DFT results

DFT-r2SCAN run on trigonal Cs2PtNiH6 (P-3m1) finished: length of lattice vector a = 6.277 Å, c-axis lattice parameter = 4.985 Å, density ρ = 5.130 g/cc, mean nearest-neighbor separation = 2.030 Å, mean bond length at the Pt site for 6-fold coordination = 1.743 Å
DFT-HSE06 run on cubic V2MoFe(110) slab (Fm-3m), 8.3 Å film finished: electronic DOS in a window of about ±0.2 eV centered on the Fermi energy = 0.513 states/eV per atom
PBEsol+D3 run on LiMgAs (F-43m) finished: atomic volume = 19.0 Å^3/atom
DFT-HSE06 run on ZrSe2I2, sheet finished: CBM depth below vacuum = 4.21 eV
DFT-HSE06 run on filled skutterudite LaPt4Ge12, neutral interstitial germanium (Ge_i), 34-atom cell, from the pure elements (remark: doubtful: it includes the strain energy of another functional's geometry) finished: defect formation enthalpy ΔHf = 0.95 eV
DFT-HSE06 run on cubic BaZrO3, cerium substitutional on zirconium (Ce_Zr), 1 in 7 finished: calculated largest energy gap near the Fermi level = 4.499 eV, calculated energy of the lowest unoccupied state relative to the highest occupied state = 4.499 eV [experiment: undoped BaZrO3 (perovskite, Pm-3m): band gap 5.0 eV (powder, optical spectroscopy)]
DFT-r2SCAN run on monoclinic Cd3Zn3S2Te4 (Pm) finished: electron band mass = 0.12 m_0
DFT-PBEsol run on orthorhombic AgCu5 (Amm2) finished: bulk elastic modulus = 155 GPa
DFT-PBEsol run on orthorhombic Ir2Pt (Cmcm), nickel substitutional on platinum (Ni_Pt), 1 in 12 finished: substitutional energy = -0.10 eV
r²SCAN+rVV10 run on monoclinic CsTiSe2 (C2/c) (remark: doubtful) finished: electron band mass = 1.79 m_0
DFT-HSE06 run on monoclinic CdHgSe2(010) slab (Cm), 8.7 Å film finished: CBM depth below vacuum = 4.37 eV
BEEF-vdW run on tetragonal CaBi(110) slab (P4/mmm), 7.9 Å film finished: γ_surf = 0.50 J m⁻²